When Hf3Zr2S10 [C2/m] is calculated with rev-vdW-DF2, the theoretical Eg is 0.84 eV.

Measurements on MgZn2O3 (alloy, P63mc) find a band gap of 3.99 eV (film, optical transmission). We ran HSE06@PBE on MgZn2O3 [Cm] and found that its theoretical Eg is 3.26 eV.

As measured, bulk BP (zincblende, F-43m) has a band gap of 2.1 eV (300 K). We ran rSCAN on the wurtzite boron phosphide (10-10) surface (13.8 Å slab) and found that its theoretical Eg is 0.63 eV.

We ran B3LYP on the Sc2YN3 (001) surface [Cmcm] (4.7 Å slab) and found that its theoretical Eg is 2.15 eV.